DFT results

Compound & Symmetry & System & Theory & Remark & Highest-frequency Γ mode without LO–TO splitting [cm⁻¹] & measured \\
\hline
Ga5N2P2As & Cm & - & MACE-MPA-0 (machine-learned potential) & without LO-TO splitting & 420 & - \\
Sc2GaN3 & P-3m1 & -1.5% biaxial strain in the (0001) plane & DFT-PBE & without LO-TO splitting & 650 & - \\
MgCdSe2 & P3m1 & - & PET-OMat-S (machine-learned potential) & without LO-TO splitting & 262 & - \\
Ag5CuSn2 & Pmm2 & - & PET-MAD-S 1.6 (machine-learned potential) & without LO-TO splitting & 160 & - \\
BaAl2ZrS6 & I-42m & - & SevenNet-l3i5 (machine-learned potential) & without LO-TO splitting & 356 & - \\
Hg2SSe & P-4m2 & +1% uniaxial strain along [001] & DFT-PBEsol & without LO-TO splitting & 227 & - \\
Hg4SSeTe2 & P3m1 & - & Stillinger-Weber (force field) & without LO-TO splitting & 324 & - \\
GeSiS4 & I-4 & - & SevenNet-l3i5 (machine-learned potential) & without LO-TO splitting & 476 & - \\
half-Heusler MgPtSb & F-43m & - & DFT (r2SCAN) & without LO-TO splitting & 239 & - \\
3C-carborundum & - & (001) in-plane biaxial strain of +4.5% & DFT-PBEsol & without LO-TO splitting & 735 & unstrained SiC (3C (zinc blende), F-43m): highest zone-centre phonon = 797.5 cm⁻¹ (292 K, FTIR reflectance) \\
CoPd2Au2Cu & Pm & - & PET-OMat-S (machine-learned potential) & without LO-TO splitting & 225 & - \\
HfMoN2 & P-3m1 & - & DFT-PBE & without LO-TO splitting & 543 & - \\
AlCN2 & P63/mmc & - & PET-OMAD-S (machine-learned potential) & without LO-TO splitting & 1878 & - \\
WSSe & - & nanosheet, ΔL/L_0 = +3% along the in-plane direction orthogonal to a shortest lattice vector, other dimensions clamped & Stillinger-Weber (force field) & without LO-TO splitting & 460 & - \\
K2TlBiCl6 & Fm-3m & - & PET-OMAD-S (machine-learned potential) & without LO-TO splitting & 263 & - \\
InCuO & P-42m & - & MACE-MPA-0 (machine-learned potential) & without LO-TO splitting & 592 & - \\